Calculated properties

ZnAg2GeTe4 (space group I-4) was studied in r2SCAN+rVV10, where its calculated energy gap equals 0.41 eV.
Within DFT-r2SCAN, Sc2SiSe (space group I4_1/amd) is found to have a calculated energy gap of 0.00 eV.
Within DFT-r2SCAN, SrMg2As2O8 (space group R-3) is found to have a calculated energy gap of 4.39 eV.
Within DFT-HSE06, PdBa4O6 (space group R-3c) is found to have a calculated energy gap of 2.90 eV.
Experiment gives InSe (P63/mmc) a band gap of 1.34 eV (single crystal, 17 K, optical absorption edge). Within DFT-HSE06, beta-InSe (space group P6_3/mmc) is found to have a calculated energy gap of 0.87 eV.
Zn4TeSe3 (space group P-43m) was studied in DFT-r2SCAN, where its calculated energy gap equals 1.56 eV.
In2Mg2SeS4 (space group P-3m1) was studied in HSE06+D3, where its calculated energy gap equals 1.50 eV.
In experiments on BiTeCl (P63mc), the band gap is 0.77 eV (an absorption edge that doping may raise slightly, at 5 K, by infrared transmission, on thin flakes). Within G0W0 with spin-orbit coupling, BiTeCl (space group P63mc) is found to have a calculated energy gap of 1.18 eV.
Within DFT-HSE06, schafarzikite-type ZnSb2O4 is found to have a calculated energy gap of 3.55 eV.
Within r2SCAN+rVV10, BiLaSb (space group P4/nmm) is found to have a calculated energy gap of 0.00 eV.
Within DFT-r2SCAN, Pd4Ba3As4 (space group Pmmm) is found to have a calculated energy gap of 0.00 eV.
MoCa3O6 (space group Cmc2_1) was studied in DFT-HSE06, where its calculated energy gap equals 2.83 eV.
Within an optimally tuned hybrid, MgSHCl (space group P6_3mc) is found to have a calculated energy gap of 6.52 eV.
Within DFT-r2SCAN, Rh2BaB2 (space group I4/mmm) is found to have a calculated energy gap of 0.00 eV.
YNaSe2 (space group R-3m) was studied in DFT-r2SCAN, where its calculated energy gap equals 2.29 eV.
Within DFT-HSE06, PrTl3S3 (space group P2_1/m) (remark: 4f levels left out) is found to have a calculated energy gap of 2.05 eV.
HfLa2O5 (space group Pnma) was studied in DFT-HSE06, where its calculated energy gap equals 5.59 eV.
Within DFT-HSE06, Zn2MgTe3 (space group Cc) is found to have a calculated energy gap of 2.48 eV.
Ca5Te4Se (space group I-4m2) was studied in HSEsol, where its calculated energy gap equals 3.12 eV.
Be3CdSe4 (space group R3m) was studied in DFT-HSE06, where its calculated energy gap equals 2.49 eV.
NiZnSi2O6 (space group C2/c) was studied in DFT-HSE06, where its calculated energy gap equals 5.26 eV.
Within DFT-HSE06, AlY3O6 (space group Cmc2_1) is found to have a calculated energy gap of 6.08 eV.
Measurements on GeSe2 (P21/c) find a band gap of 2.5 eV (crystalline). layered monoclinic GeSe2 was studied in DFT-HSE06, where its calculated energy gap equals 2.44 eV.
Within DFT-r2SCAN, VSc3O6 (space group R-3) is found to have a calculated energy gap of 0.72 eV.
Experiment gives GeO2 (P42/mnm) a band gap of 4.68 eV (rutile, 10 K, optical absorption). Within r2SCANh, rutile GeO2 is found to have a calculated energy gap of 3.66 eV.
Within DFT-HSE06, Hg3SeF4 (space group Cc) is found to have a calculated energy gap of 2.59 eV.
Within DFT-r2SCAN, NiVGe (space group Pnma) is found to have a calculated energy gap of 0.00 eV.
MgSbO3 (space group R3) was studied in DFT-HSE06, where its calculated energy gap equals 3.06 eV.
IrTaO4 (space group I41md) was studied in DFT-HSE06, where its calculated energy gap equals 2.51 eV.
CdInSbTe (space group R3m) was studied in evGW0, where its calculated energy gap equals 0.85 eV.
CuLu3O6 (space group P-1) was studied in DFT-HSE06, where its calculated energy gap equals 2.02 eV.
In experiments on AlAgTe2 (I-42d), the band gap is 2.27 eV (chalcopyrite, 300 K). Within r2SCANh, AlAgTe2 (space group I-42d) is found to have a calculated energy gap of 2.25 eV.